First-principles data

Formula; Space group; Case; Theory; Remark; Result; experiment
Fe8Al2Si; C2/m; -; DFT (r2SCAN); -; "shear modulus 54 GPa; Young's modulus 146 GPa"; -
rhombohedral Bi2Te3; -; -; DFT (r2SCAN); -; volume 36.5 Å³/atom; volume 33.87 Å³/atom (diffraction)
Ca3Fe2Zr2SiO12; I41/acd; -; DFT (r2SCAN); -; "density 4.20 g/cm³; energy above competing phases -11 meV/atom; cohesive energy 6.34 eV/atom"; -
Fe2SiO4; Pnma; -; r2SCAN+U; without scattering by spins; "lattice thermal conductivity along a at 300 K by the Boltzmann equation in r2SCAN+U 2.29 W/(m K); lattice thermal conductivity along b at 300 K by the Boltzmann equation in r2SCAN+U 5.15 W/(m K); lattice thermal conductivity along c at 300 K by the Boltzmann equation in r2SCAN+U 4.75 W/(m K); lattice thermal conductivity in its best direction at 300 K by the Boltzmann equation in r2SCAN+U 5.15 W/(m K); mean lattice thermal conductivity with one isotope of each element at 300 K by the Boltzmann equation in r2SCAN+U 4.09 W/(m K)"; thermal conductivity 3 W/(m K) (polycrystal, 94% dense, 295 K, quoted from Takeda et al.), thermal conductivity 3 W/(m K) (fayalite, 293 K)
eta-W3Fe3C; -; -; r2SCAN+DMFT at 600 K with a fixed double counting, paramagnetic, with an assumed rate for phonons; -; resistivity at 600 K by DMFT 86 μΩ cm; -
Ce6PaO12; R-3; -; Boltzmann equation in r2SCAN; "without scattering by electrons or spins; metallic, and in good metals electrons carry most of the heat; the lattice part leaves out scattering by electrons, so may be too high"; "ratio of the lattice thermal conductivity in r2SCAN at 300 K in the best direction to that in the worst 1.16; lattice thermal conductivity in r2SCAN at 300 K in the worst direction 4.70 W/(m K); mean lattice thermal conductivity at 300 K by the Boltzmann equation in r2SCAN 4.95 W/(m K)"; -
In3AsP2; Cc; -; G0W0 from r2SCAN; -; "electrons' onset of fast impact ionisation by G0W0 5.72 eV; computed band gap by G0W0, as the ionisation rates use it 0.99 eV; holes' onset of fast impact ionisation by G0W0 4.3 eV; lifetime of electrons 15 eV above the conduction bottom by G0W0 0.49 fs"; -
BiCo2O6; P-31m; -; DFT (r2SCAN); -; "ratio of the second-greatest to the greatest of the three principal plasma energies 0.61; share of sunlight that a flat surface absorbs 62 %; transmittance of daylight through a film 10 nm thick 59 %; plasmonic quality −ε1/ε2 at 633 nm 0.00; reflectance at 633 nm 21 %; contrast of the reflectance between polarisations at 633 nm 5 points"; -
AlAs; Cmcm; -; hybrid DFT (HSE06); -; computed band gap 0.00 eV; AlAs (cubic, F-43m): band gap 2.16 eV (indirect)
2H-WTe2; -; -; hybrid DFT (HSE06); -; computed least direct gap 1.36 eV; -
RbHg2In4; I4/mmm; (301) face; r2SCAN+rVV10; -; surface energy 0.36 J/m2; -
ThCo2Ge2; I4/mmm; gap: HSE06, wavelength: 365, period: 100, width: 30, height: 225; Meep, on r2SCAN; -; "wire-grid extinction ratio at 365 nm 47.9 dB; wire-grid transmittance at 365 nm 55 %"; -